DFT results

According to r²SCAN, Mo replacing Hf (next to 2 C and 4 N) in Hf₂CN (space group P1̄, no. 2) (1 in 16) has a lattice constant a of 3.238 Å, a lattice constant b of 5.595 Å, a lattice constant c of 5.603 Å, a mean distance from the doped site to its 6 nearest neighbours of 2.324 Å and a change in volume per atom of -0.788 %.

According to PBE+D3(BJ), TaMoSe₄ (space group P6̄m2, no. 187) has a lattice constant a of 3.354 Å and a lattice constant c of 12.66 Å.

According to PBEsol, Cd₃ZnSe₄ (space group P4̄3m, no. 215) has a lattice constant a of 5.975 Å.

According to PBE, CaF2 (space group Fm-3m) has a lattice constant a of 5.516 Å, a density of 3.090 g/cm³, a mean distance to the nearest neighbour of 2.388 Å and a mean distance from Ca to its 8 nearest neighbours of 2.388 Å. Experiment gives CaF2 (Fm-3m) a = 5.463 Å (fluorite type) and a density of 3.18 g/cm³ (natural).

At the r²SCAN level, TaTi₃Si₄ (space group Pmmm, no. 47) shows a lattice constant a of 3.577 Å, a lattice constant b of 4.397 Å and a lattice constant c of 7.536 Å.

At the PBE level, As replacing Si in MoNiSi (space group F4̄3m, no. 216) (1 in 8) shows a lattice constant a of 5.618 Å, a mean distance from the doped site to its 4 nearest neighbours of 2.462 Å and a change in volume per atom of 0.774 %.

According to PBE, P replacing O (site 2 of 4) in BaSrTi₂O₆ (space group P4mm, no. 99) (1 in 24) has a lattice constant a of 3.949 Å, a lattice constant c of 8.666 Å, a mean distance from the doped site to its nearest neighbour of 2.269 Å and a change in volume per atom of 5.165 %.

According to PBE+D3(BJ), Bi replacing Se (site 1 of 3) in HfZrSSe₃ (space group P3m1, no. 156) (1 in 12) has a lattice constant a of 3.675 Å, a lattice constant c of 12.20 Å, a mean distance from the doped site to its 3 nearest neighbours of 3.029 Å and a change in volume per atom of 0.672 %.

At the PBE level, InGa₃Al₂N₆ (space group Cm, no. 8) shows a lattice constant a of 11.97 Å, a lattice constant b of 3.239 Å, a lattice constant c of 7.714 Å, a density of 5.313 g/cm³, a mean distance to the nearest neighbour of 1.941 Å and a β of the conventional cell of 105.1 °.

At the PBEsol level, Pb replacing Al (next to 1 As and 3 Sb) in Al₂AsSb (space group R3m, no. 160) (1 in 14) shows a lattice constant a of 4.212 Å, a lattice constant c of 20.82 Å, a mean distance from the doped site to its 4 nearest neighbours of 2.846 Å and a change in volume per atom of 2.352 %.

At the PBEsol level, Mo₆GaAl (space group Pm3̄, no. 200) shows a lattice constant a of 4.919 Å.

According to PBEsol, Ni₂GeSi (space group Pmc2₁, no. 26) has a lattice constant a of 3.422 Å, a lattice constant b of 5.628 Å, a lattice constant c of 5.175 Å, a density of 7.267 g/cm³, a mean distance to the nearest neighbour of 2.290 Å and a shortest distance between two atoms of 2.266 Å.

According to rev-vdW-DF2, I replacing Te (next to 3 Nb) in NbWTe₄ (space group P6̄m2, no. 187) (1 in 16) has a lattice constant a of 3.599 Å, a lattice constant c of 14.02 Å, a mean distance from the doped site to its 3 nearest neighbours of 2.858 Å and a change in volume per atom of 0.795 %.

At the PBE+D3(BJ) level, HfSSe (space group P3m1, no. 156) shows a lattice constant a of 3.656 Å and a lattice constant c of 5.925 Å.

At the r²SCAN level, Si₂GeN₄ (space group P2₁/m, no. 11) shows a lattice constant a of 7.726 Å, a lattice constant b of 2.961 Å and a lattice constant c of 7.762 Å.

According to r²SCAN, NaHS (space group P2₁/m, no. 11) has a lattice constant a of 3.898 Å, a lattice constant b of 4.435 Å, a lattice constant c of 5.932 Å, a density of 1.842 g/cm³, a mean distance to the nearest neighbour of 1.766 Å and a β of the conventional cell of 99.72 °. In the lab, NaHS (P21/m) shows a = 3.916, b = 4.454, c = 5.938 Å (4 K, neutron powder diffraction, on the paper's own axes). In the lab, NaHS (R-3m) shows a density of 1.79 g/cm³ (298 K).